formula; space group; case; functional; remark; highest zone-center phonon [cm⁻¹]; experiment
Pb2K2S3; C2/m; -; DFT (LDA); without LO-TO splitting; 257; -
K3Sc3Se2STe3; Cm; -0.8% uniaxial strain along [100]; DFT-PBEsol; without LO-TO splitting; 273; -
Sr4As2ClBr; P2/m; +1% equibiaxial strain in (100); DFT-r2SCAN; without LO-TO splitting; 175; -
CoVGe; F-43m; -; CAM-B3LYP; without LO-TO splitting; 317; -
Cd3ZnSSe2Te; Cm; [010] axis strained uniaxially by +2%; PET-OMat-S (machine-learned potential); without LO-TO splitting; 248; -
InZnGe3; Cm; -; DFT-r2SCAN; without LO-TO splitting; 234; -
BaPb2F6; Immm; at 10 GPa; DFT-PBEsol; without LO-TO splitting; 359; -
Al2GaN3; Imm2; [001] axis strained uniaxially by +0.75%; DFT-PBEsol; without LO-TO splitting; 716; -
Be2RbF5; C2; [010], [100] shear strain component = +1.5%; DFT-PBEsol; without LO-TO splitting; 951; -
Mg2SrCs2S4; C2/m; -; DFT-r2SCAN; without LO-TO splitting; 391; -
BiLiCa; I4/mmm; -; DFT-PBEsol; without LO-TO splitting; 295; -
EuLaBa10; I4/mmm; -; DFT-PBEsol; without LO-TO splitting; 81; -
graphite (C); P63/mmc; -; GFN1-xTB (tight binding); without LO-TO splitting; 1511; highest zone-centre phonon 1588 cm⁻¹ (hexagonal graphite, infrared spectroscopy)
B19 PtV; Pmma; [010] axis strained uniaxially by +1.6%; DFT-PBEsol; without LO-TO splitting; 263; -
AgVZr; P4/nmm; -; PET-OMat-S (machine-learned potential); without LO-TO splitting; 254; -
AlGa2P2As; P3m1; -; PBEsol+D3(BJ); without LO-TO splitting; 448; -
SnTiBa2Se6; Fm-3m; -; DFT-PBEsol; without LO-TO splitting; 232; -
Li2CuBi; Cmcm; -; DFT-PBEsol; without LO-TO splitting; 360; -
MoTiSi2C4; P3m1; under 8 GPa pressure; DFT-HSE06; without LO-TO splitting; 834; -
GaCdSbTe; R3m; +2.25% equibiaxial strain in (0001); DFT (LDA); without LO-TO splitting; 198; -
CdMg2O3; P-3m1; +0.8% equibiaxial strain in (10-10); DFT-r2SCAN; without LO-TO splitting; 596; -
AlZr3C; Pm-3m; -; DFT-PBEsol; without LO-TO splitting; 609; -
InCdRbBr6; P312; constrained to the RbCdInCl6 lattice; DFT-PBEsol; without LO-TO splitting; 210; -
HfMg2O4; C2/m; -2.25% equibiaxial strain in (100); DFT-PBEsol; without LO-TO splitting; 739; -